BaZr2F10 (C2/c): calculated and measured properties

Volume. Calculations give 15.37 Å³/atom with r2SCAN. In the lab it is 14.96 Å³/atom (diffraction).